Calculated properties

(1 3 0) Zr₃InN surface (space group Cmcm) / RPBE / adsorption energy of N by RPBE: -2.46 eV
palmierite-type strontium orthovanadate / r2SCAN+rVV10 / volume: 13.9 Å³ per atom; vs experimental value: volume = 14.10 Å³/atom (diffraction)